RbCuHfS3 in Cmcm was studied in DD-r2SCANH with spin-orbit coupling, where its calculated E_gap equals 1.9 eV. Experiment gives it a band gap of 1.7 eV (powder, diffuse reflectance).

Within r2SCAN+rVV10, Sc2CI2(01-13) in P-3m1, No. 164 is found to have a surface formation energy of 0.3 J/m^2.

Within rev-vdW-DF2, Sn4Pt3CuTe4 in P1, No. 1 is found to have a volume per atom of 24 Å³/atom.

La15Ge9O in P63mc, No. 186 was studied in r²SCAN, where its enthalpy of formation equals -1.0 eV atom⁻¹.

Within r²SCAN, BeBaO2 in Cmce, No. 64 is found to have a total magnetic moment per atom of 0.0 μB/atom.

Al13Cu12SiO27F in Pm, No. 6 was studied in r2SCAN+U+rVV10, where its enthalpy of formation equals -2.4 eV atom⁻¹.

Within GGA-PBEsol, BeScAlO4 in Pnma is found to have a total magnetic moment per atom of 0.0 μB/atom.

Within r²SCAN, Nb3O7 in C2/m, No. 12 is found to have a volume per atom of 14 Å³/atom.

Within r2SCAN+rVV10, La2KTe3(0001) in P-3m1, No. 164 is found to have a surface formation energy of 0.5 J/m^2.

MgPbTeO6 in P-31c, No. 163 was studied in r²SCAN, where its G equals 81 GPa and its Young's modulus equals 207 GPa.

Within r²SCAN, V2AlO4 in R3m, No. 160 is found to have a largest atom-resolved magnetic moment of 1.93 μB, a magnetization of 0.33 T and a ferromagnetic stabilization energy relative to the lowest competing magnetic order of -122 meV per magnetic atom.

MgLu2GeO6 in P21/c, No. 14 was studied in HSE, where its low-frequency dielectric constant equals 16.

CsSe4S5 in P-1, No. 2 was studied in r2SCAN+rVV10, where its enthalpy of formation equals -0.2 eV atom⁻¹.

Mg2Ti3O8 in P4332 was studied in r²SCAN, where its volumetric mass density equals 3.56 g/cm^3, its formation energy with respect to competing phases equals 39 meV atom⁻¹ and its cohesive energy equals 6.32 eV atom⁻¹.

Within r2SCAN+rVV10, Sn2Ga4PtCs(102) in P4/mmm, No. 123 is found to have a work function φ of 3.5 eV.

AlThBaP3 in Cmcm, No. 63 (elements: metals) was studied in r²SCAN, where its lowest formation energy of an A_B + B_A antisite defect pair equals 2.74 eV.

HfGaBa2O5F in I4mm, No. 107 was studied in r²SCAN, where its enthalpy of formation equals -3.2 eV atom⁻¹.

Within r²SCAN, W3TaC3 in Pm-3m, No. 221 is found to have a total magnetic moment per atom of 0.0 μB/atom.

Ga2CaSrLi2N4 in P-1, No. 2 was studied in PBE0, where its enthalpy of formation equals -0.7 eV atom⁻¹.

Within r2SCAN+rVV10, Bi3B5O12 in Pnma, No. 62 is found to have a self-trapping energy E_ST of a hole of 0.63 eV and a depth of the hole polaron level of 2.06 eV.

ordered GaTe0.5Se0.5 in P63mc, No. 186 was studied in HSE06+D3, where its calculated E_g (direct) equals 1.13 eV, its bandgap calculated with spin–orbit coupling (SOC) equals 0.96 eV, its volumetric mass density equals 5.47 g/cm^3 and its formation energy with respect to competing phases equals 33 meV atom⁻¹. Measurements on GaTe0.5Se0.5 (alloy, monoclinic, C2/m) find a band gap of 1.8 eV (nanostructure, photoluminescence).

Within r²SCAN, TlLa3 in Pm-3m, No. 221 (remark: the magnetic order is undecided) is found to have a total magnetic moment per atom of 0.3 μB/atom.

Zr3Ca2O8 in P-1, No. 2 was studied in HSE, where its volume per atom equals 13 Å³/atom.

Within r²SCAN, Ir4TiHfSc2 in Pm, No. 6 is found to have an enthalpy of formation of -1.0 eV atom⁻¹.